DFT results

Task: estimate the optB88-vdW result for monoclinic HfO2 (P21/c) (-1% uniaxial strain along [001]).
Answer: hole conductivity effective mass (directional harmonic mean) 2.299 m₀

Q: What does PBEsol+D3(BJ) give for CuGaSTe (R3m) (remark: without LO-TO splitting)?
A: The maximum zone-center phonon frequency (no LO-TO splitting) is 395 cm⁻¹.

Task: estimate the GGA-PBE result for KZnP (P6$_{3}$/mmc) (+2% biaxial strain in the (0001) plane) (remark: without LO-TO splitting).
Answer: maximum zone-center phonon frequency (no LO-TO splitting) 279 cm⁻¹

Task: estimate the PET-OMAD-S (machine-learned potential) result for CsPbClBr$_{2}$ (P4/mmm) (-1.5% uniaxial strain along [100]).
Answer: atomic volume 38 Å3/atom

Task: estimate the SevenNet-0 (machine-learned potential) result for MgTaO$_{3}$ (Pm$\bar{3}$m).
Answer: atomic volume 13 Å3/atom

Q: What does Stillinger-Weber (force field) give for HgZnSe2 (P3m1) (remark: without LO-TO splitting)?
A: The maximum zone-center phonon frequency (no LO-TO splitting) is 317 cm⁻¹.

Q: What does AM05+SOC give for PdNiSi (P3m1)?
A: The DOS within ~0.2 eV of E$_{F}$ is 0.494 states/eV per atom.

Experiment gives La2O3 (Ia-3) a static permittivity of 17 (film, electrical measurement).
Task: estimate the r²SCAN result for cubic La2O3 (Ia-3) (+2.4% biaxial strain in the (111) plane).
Answer: static k value 19

Experiment gives NbAs (I41md) a Debye temperature of 450 K (Weyl semimetal phase, single crystal, calorimetric, thermal relaxation calorimetry).
Task: estimate the r²SCAN result for NbAs (I41md).
Answer: C$_{44}$ 88.79 GPa, polycrystalline Poisson's ratio ν (Hill average) 0.269, longitudinal sound velocity v$_{l}$ (polycrystalline) 6.117 km s⁻¹, speed of sound (shear waves, polycrystal) 3.440 km s⁻¹ and Θ$_{D}$ (elastic) 438.2 K

Experiment gives PtSn4 (Ccce) a volume of 23.39 Å³/atom (diffraction).
Task: estimate the MACE-MPA-0 (machine-learned potential) result for PtSn4 (Ccce).
Answer: atomic volume 25 Å3/atom

Experiment gives unstrained GaAs (F-43m) a highest zone-centre phonon of 268.2 cm⁻¹ (far-infrared ellipsometry).
Task: estimate the r²SCAN result for GaAs (R$\bar{3}$m) (on the lattice of GaP) (remark: without LO-TO splitting).
Answer: maximum zone-center phonon frequency (no LO-TO splitting) 321 cm⁻¹

Task: estimate the r²SCAN+D3(BJ)-ATM+SOC result for ordered Hf$_{0.5}$Zr$_{0.5}$Mo$_{2}$ (F$\bar{4}$3m) (at 10 GPa).
Answer: atomic volume 17 Å3/atom

Task: estimate the PET-MAD-S 1.6+D3(BJ) (machine-learned potential) result for PHF$_{2}$ (P2$_{1}$2$_{1}$2$_{1}$) (+2% biaxial strain in the (001) plane).
Answer: E(ε) − E(0) 0.737 meV per atom and mean in-plane normal stress in the tension-positive convention 0.407 GPa

Q: What does r²SCAN give for a nanosheet of ZrNCl?
A: The lattice parameter a is 3.615 Å, the average distance from each atom to its closest neighbor is 2.344 Å, the z$_{max}$ − z$_{min}$ of the atomic positions is 6.231 Å, the minimum first-shell distance around Zr is 2.136 Å and the longest Zr bond length in the first coordination shell is 2.168 Å.

Q: What does GGA-PBEsol give for K$_{5}$AgS$_{3}$ (P$\bar{6}$2m) (remark: doubtful: the cell is unstable against strain in DFT)?
A: The C$_{11}$ is 31.91 GPa, the C$_{12}$ is 28.79 GPa, the C$_{13}$ is 0.20 GPa, the C$_{33}$ is 27.15 GPa and the C$_{44}$ is -11.91 GPa.

Q: What does DFT-LDA give for RuPtNi$_{2}$Ge$_{4}$ (Pm) (+0.75% biaxial strain in the (010) plane)?
A: The longest Pt bond length in the first coordination shell is 2.933 Å and the ε$_{zz}$ (z normal to the (010) plane) is -1.141 %.

Q: What does GGA-PBEsol give for Ba2CaMoO6 (I4/m)?
A: The static k value is 31.

Measurements on unstrained FeSO4 (CrVO4 type, Cmcm) find an ordered moment of 4.1 μB (for Fe).
Q: What does GGA-PBE give for α-FeSO$_{4}$ (+2.4% uniaxial strain along [100], other dimensions held)?
A: The maximum spin magnetic moment on a single atom is 3.331 μ_B, the E(ε) − E(0) is 2.752 meV per atom and the longitudinal stress in uniaxial tension (+) or compression (−) is 2.801 GPa.

Task: estimate the GGA-PBEsol result for a nanosheet of TiSe$_{2}$.
Answer: average distance from each atom to its closest neighbor 2.534 Å, z$_{max}$ − z$_{min}$ of the atomic positions 3.115 Å, lattice parameter a 3.462 Å and mean Ti-site bond distance (CN = 6) 2.534 Å

Task: estimate the MACE-MPA-0 (machine-learned potential) result for Pb$_{2}$ZrNbO$_{6}$ (I4mm).
Answer: lowest optical phonon frequency at Γ (imaginary shown as negative) 26.72 cm⁻¹

Task: estimate the r²SCAN result for Na2AgF4 (Cmmm) (remark: doubtful: it includes the strain energy of another functional's geometry).
Answer: formation energy from the elements -2.1 eV/atom

Q: What does GGA-PBE give for BaZrNi$_{8}$Sn$_{2}$ (Cmmm) (-0.75% uniaxial strain along [100])?
A: The longest Zr bond length in the first coordination shell is 3.288 Å and the strain averaged over the two transverse directions is 0.245 %.

Task: estimate the HSE03 result for a sheet of SnCl2 (on the lattice of PbCl2).
Answer: calculated band gap 2.9 eV

Task: estimate the DFT-LDA result for ordered In$_{0.5}$Al$_{0.5}$Sb (P3m1) (+2% uniaxial strain along [11-20]).
Answer: atomic volume 31 Å3/atom

Task: estimate the GGA-PBE result for VCr$_{2}$AlO$_{6}$ (R3) (-2% biaxial strain in the (0001) plane) (remark: not the ground state).
Answer: maximum spin magnetic moment on a single atom 2.402 μ_B, E(ε) − E(0) 9.654 meV per atom and mean in-plane normal stress in the tension-positive convention -8.083 GPa

Task: estimate the r²SCAN result for CsGeI2Br (P4/mmm).
Answer: atomic volume 40 Å3/atom

Task: estimate the GGA-PBEsol result for Pb$_{2}$BiNbO$_{6}$ (Pmm2) (remark: doubtful).
Answer: hole conductivity effective mass (directional harmonic mean) 1.500 m₀

Experiment gives W (Im-3m) a C44 of 160.7 GPa (single crystal, 298 K), a Poisson's ratio of 0.284 (bcc), a longitudinal speed of sound of 5.17 km/s, a transverse speed of sound of 2.89 km/s (ultrasonic) and a Debye temperature of 400 K (bcc).
Q: What does DFT-LDA give for W (Im-3m)?
A: The C$_{44}$ is 145.9 GPa, the polycrystalline Poisson's ratio ν (Hill average) is 0.302, the longitudinal sound velocity v$_{l}$ (polycrystalline) is 5.290 km s⁻¹, the speed of sound (shear waves, polycrystal) is 2.817 km s⁻¹ and the Θ$_{D}$ (elastic) is 376.7 K.

Task: estimate the GGA-PBEsol result for InGaAlP$_{3}$ (Cm).
Answer: longitudinal sound velocity v$_{l}$ (polycrystalline) 5.928 km s⁻¹, speed of sound (shear waves, polycrystal) 3.321 km s⁻¹ and Θ$_{D}$ (elastic) 393.7 K

Task: estimate the PET-OMat-S (machine-learned potential) result for WGe (P2$_{1}$3).
Answer: atomic volume 16 Å3/atom

Task: estimate the GGA-PBEsol result for Ga$_{7}$P$_{6}$As (Cm) (remark: doubtful).
Answer: average electron effective mass 0.30 m₀

Task: estimate the MACE-MPA-0 (machine-learned potential) result for Ru$_{7}$Co (P4/mmm).
Answer: lowest optical phonon frequency at Γ (imaginary shown as negative) 115.5 cm⁻¹